Simulation summary

Within GGA-PBE, In₄NPAs₂ (R3m, No. 160) is found to have a cell volume per atom of 25 Å^3/atom.
Within GGA-PBEsol, VWSi₄ (Cmmm, No. 65) (-1% uniaxial deformation along [100]) is found to have a cell volume per atom of 13 Å^3/atom.
Within PBE+D3(BJ), MgCdSn₂O₆ (R3, No. 146) is found to have a cell volume per atom of 13 Å^3/atom.
Within GGA-PBEsol, Ti₃W₃Al₂C₄ (P3m1, No. 156) is found to have a cell volume per atom of 12 Å^3/atom.
ordered Sn₀.₅Ge₀.₅ (Fmmm, No. 69) was studied in PET-OMAD-S (machine-learned potential), where its cell volume per atom equals 23 Å^3/atom.
Within PET-OMat-S (machine-learned potential), GaAl₂ (I4/mmm, No. 139) (external pressure of 4 GPa) is found to have a cell volume per atom of 16 Å^3/atom.
Within PET-OMat-S (machine-learned potential), body-centered tetragonal ZnO is found to have a cell volume per atom of 13 Å^3/atom. In the lab, ZnO (P63mc) shows a volume of 11.90 Å³/atom (298 K, diffraction).
BC₂N (Pmm2, No. 25) ((100)-plane biaxial strain: -2.25%) was studied in GGA-PBE, where its cell volume per atom equals 6 Å^3/atom.
InGaAsSb (Pmm2, No. 25) was studied in MACE-MPA-0 (machine-learned potential), where its cell volume per atom equals 30 Å^3/atom.
Within optB88-vdW, L12 NbRu₃ is found to have a cell volume per atom of 15 Å^3/atom.
AgAl (Cmmm, No. 65) (external pressure of 10 GPa) was studied in DFT-LDA, where its cell volume per atom equals 15 Å^3/atom. Measurements on AgAl (R-3m) at ambient pressure find a volume of 17.18 Å³/atom (diffraction).
Within SevenNet-0 (machine-learned potential), ferroelectric LiNbO₃ (R3c, No. 161) (+1.6% uniaxial deformation along [112̄0]) is found to have a cell volume per atom of 11 Å^3/atom. Experiment gives unstrained LiNbO3 (R3c) a volume of 10.63 Å³/atom (293 K, diffraction).
Within SCAN, Na4Br3Cl (Pm-3m) (+1% biaxial strain in the (001) plane) is found to have a cell volume per atom of 25 Å^3/atom.
Ti (P6/mmm) was studied in SevenNet-l3i5 (machine-learned potential), where its cell volume per atom equals 17 Å^3/atom. As measured, Ti (P63/mmc) has a volume of 17.66 Å³/atom (diffraction).
Within GGA-PBEsol, WRu₂Al (Fm3̄m, No. 225) is found to have a cell volume per atom of 14 Å^3/atom.
Within GFN1-xTB (tight binding), wurtzite AlAs (P6₃mc, No. 186) is found to have a cell volume per atom of 22 Å^3/atom. In experiments on AlAs (F-43m), the volume is 22.67 Å³/atom (diffraction).
CaCo₂Si₄O₁₂ (C2, No. 5) was studied in GGA-PBEsol, where its cell volume per atom equals 11 Å^3/atom.
Co₂Ag (I4/mcm, No. 140) was studied in GGA-PBEsol, where its cell volume per atom equals 14 Å^3/atom.
Within PET-MAD-S 1.6 (machine-learned potential), InAl₂N₃ (Cm, No. 8) is found to have a cell volume per atom of 12 Å^3/atom.
Within r2SCAN meta-GGA, In₄Al₂As₃Sb₃ (Amm2, No. 38) (external pressure of 3 GPa) is found to have a cell volume per atom of 23 Å^3/atom.
Within optB88-vdW, MgGeO₃ (C2/c, No. 15) is found to have a cell volume per atom of 12 Å^3/atom. Experiment gives MgGeO3 (C2/c) a volume of 10.88 Å³/atom (293 K, diffraction).
ordered Al₀.₇₅Ga₀.₂₅As (P4̄3m, No. 215) ((111)-plane biaxial strain: -1.5%) was studied in GGA-PBEsol, where its cell volume per atom equals 22 Å^3/atom.
AuBi₄ (Ccce, No. 68) was studied in GGA-PBEsol, where its cell volume per atom equals 29 Å^3/atom.
Within PET-OMat-S (machine-learned potential), YAl₂P (P6₂22, No. 180) is found to have a cell volume per atom of 20 Å^3/atom.